DFT results

NaNbCl₆ (P312, no. 149)
functional: r2SCAN+rVV10
heat of formation: -1.7 eV atom⁻¹

TlAgF4 (I-4m2)
functional: hybrid DFT (HSE06)
calculated VBM–CBM gap: 1.6 eV

TlBa2SbO6 (Fm-3m)
functional: DFT (r2SCAN)
density: 7.76 g/cm^3
signed distance to the hull of all other phases (positive above): -56 meV atom⁻¹
cohesive energy (E_coh): 4.68 eV atom⁻¹

LiMnPdSn (F4̄3m, no. 216)
functional: DFT (PBE)
density: 7.39 g/cm^3
signed distance to the hull of all other phases (positive above): 79 meV atom⁻¹
cohesive energy (E_coh): 3.44 eV atom⁻¹
DOS at the Fermi level: 0.21 per eV per atom

double perovskite Ba₂HoRuO₆
functional: DFT (r2SCAN)
energy release (−ΔE) on reactive uptake of CO₂: 1.51 eV per molecule
CO₂ uptake by weight in the first reaction step: 11.5 %

LaSbOTe2 (R-3m)
functional: r2SCAN+rVV10
heat of formation: -1.7 eV atom⁻¹

Pt₂Te₃ (R3̄m, no. 166)
functional: DFT (r2SCAN)
min. plasma freq. over all directions: 2.45 eV
ω_p (maximum over directions): 4.17 eV
rms Fermi velocity: 6.94 10⁵ m/s
resistivity × mean free path (ρλ): 26.2 10⁻¹⁶ Ω m²
minimum ρλ over the transport axes: 20.5 10⁻¹⁶ Ω m²
(ρλ)_max (worst axis): 58.5 10⁻¹⁶ Ω m²

LiV(PO4)F (P-1)
functional: r2SCAN+U
density: 3.27 g/cm^3
signed distance to the hull of all other phases (positive above): -14 meV atom⁻¹

K4Co3F12 (C2/m)
functional: r2SCAN+U
volume: 14 Å3/atom

Mg2TiB4O (R-3m)
functional: DFT (PBE)
shear modulus of elasticity: 141 GPa
E: 333 GPa

Cs₃CuO₃ (Cmcm, no. 63)
functional: r2SCAN+rVV10
density: 5.01 g/cm^3
signed distance to the hull of all other phases (positive above): 34 meV atom⁻¹
cohesive energy (E_coh): 3.33 eV atom⁻¹

U₄PuN₅ (Cm, no. 8)
functional: DFT (r2SCAN)
heat of formation: -1.5 eV atom⁻¹

SnSe (Cmcm, no. 63)
functional: HSEsol
volume: 26 Å3/atom
measured: SnSe (Fm-3m): volume = 27.27 Å³/atom (diffraction)

HfFeP (P6̄2m, no. 189), treated as non-magnetic
functional: DFT (r2SCAN)
heat of formation: -0.9 eV atom⁻¹

Rb₂CeBr₆ (Fm3̄m, no. 225)
functional: r2SCAN+rVV10
heat of formation: -1.9 eV atom⁻¹

Cs5CuAs2 (R-3m)
functional: hybrid DFT (HSE06)
calculated direct band gap: 1.88 eV

Lu₃YAc₄O₁₂ (P1̄, no. 2)
functional: DD-r2SCANH with spin-orbit coupling
calculated VBM–CBM gap: 6.8 eV

Ba2ZrGeO6 (P63/mmc)
functional: DFT (r2SCAN)
heat of formation: -3.0 eV atom⁻¹

Hg₂TeSe (P3₂21, no. 154)
functional: r2SCAN+rVV10
density: 8.81 g/cm^3
signed distance to the hull of all other phases (positive above): 14 meV atom⁻¹
cohesive energy (E_coh): 1.87 eV atom⁻¹

Fe₂CuSi (F4̄3m, no. 216)
functional: DFT (r2SCAN)
volume: 12 Å3/atom

Ta₄Co₅As₅ (I4̄, no. 82)
functional: hybrid DFT (HSE06)
calculated VBM–CBM gap: 1.9 eV

BaHgO2 (R-3m)
functional: hybrid DFT (HSE06)
calculated direct band gap: 4.03 eV
density: 6.42 g/cm^3
signed distance to the hull of all other phases (positive above): -226 meV atom⁻¹

CdSi₄P₄Cl₂ (P3̄m1, no. 164)
functional: DFT (r2SCAN)
magnetic moment: 0.0 Bohr magnetons per atom

RbAs₄O₆F (P1, no. 1)
functional: rev-vdW-DF2
magnetic moment: 0.0 Bohr magnetons per atom